formula  symmetry  case  method  remark  result  measured
AlAgY  #187  -  PET-OMat-S (machine-learned potential)  -  Debye temperature from elastic constants 311.7 K  -
FeGa3La4O12  #2  -  PBEsol  -  Debye temperature from elastic constants 487.9 K  -
Lu2SbBi  #166  -  PBEsol  -  Debye temperature from elastic constants 209.2 K  -
Pt5PdB2  #71  on the lattice of PdNi5B2  PBEsol  -  Debye temperature from elastic constants 371.7 K  -
ordered Sn0.5Si2.5N4  #82  -  GFN1-xTB (tight binding)  -  Debye temperature from elastic constants 640.3 K  -
Cd3MgSSe3  #156  -  PBEsol  -  Debye temperature from elastic constants 197.6 K  -
ordered SnSe0.5Te0.5  #8  -  rev-vdW-DF2  -  Debye temperature from elastic constants 175.9 K  -
Ga2Ru  #123  -  r2SCAN  -  Debye temperature from elastic constants 394.6 K  Ga2Ru (orthorhombic TiSi2 type, Fddd): Debye temperature 450 K (ceramic, from elastic constants, ultrasonic pulse echo)
SnSiGe2  Pmm2  -  r2SCAN  -  Debye temperature from elastic constants 348.5 K  -
CaLaPt2Si4  Amm2  -  PBEsol  -  Debye temperature from elastic constants 328.6 K  -
Ga5Sb2AsTe3  Pmm2  -  PBEsol  -  Debye temperature from elastic constants 221.7 K  -
BiBa4Te2I  #139  -  r2SCAN  -  Debye temperature from elastic constants 160.8 K  -
Ga5BP4Sb2  #25  -  PET-OMat-S (machine-learned potential)  -  Debye temperature from elastic constants 336.6 K  -
Ag2AlF5  Immm  -  PBEsol  -  Debye temperature from elastic constants 285.6 K  -
Heusler InCo2Fe  #225  -  r2SCAN  -  Debye temperature from elastic constants 401.0 K  -
WSi  P4/nmm  -  r2SCAN  -  Debye temperature from elastic constants 511.1 K  -
In4CsI5  #166  -  WC  -  Debye temperature from elastic constants 115.4 K  -
TiO2  Fd-3m  -  r2SCAN  -  Debye temperature from elastic constants 370.0 K  TiO2 (rutile, P42/mnm): Debye temperature 760 K
CaSF  #12  -  r2SCAN  -  Debye temperature from elastic constants 357.6 K  -
AuCu3-type In3U  -  -  PBEsol  not the ground state  Debye temperature from elastic constants 242.3 K  Debye temperature 174 K (AuCu3 type, powder, 0 K, calorimetric, approximate, not corrected for antiferromagnetic contribution, low-temperature specific heat)
Mg3SeTe2  #164  -  PBEsol  -  Debye temperature from elastic constants 315.0 K; mh* (harmonic average over directions) 0.316 m₀  -
Al2Cu2AgNi3  #47  on the lattice of Pt3AgCu2Al2  PBEsol  -  Debye temperature from elastic constants 327.7 K  -
Al3YO6  #148  -  r2SCAN  -  Debye temperature from elastic constants 776.4 K  -
naldrettite (Pd2Sb)  -  -  r2SCAN  -  Debye temperature from elastic constants 255.3 K  -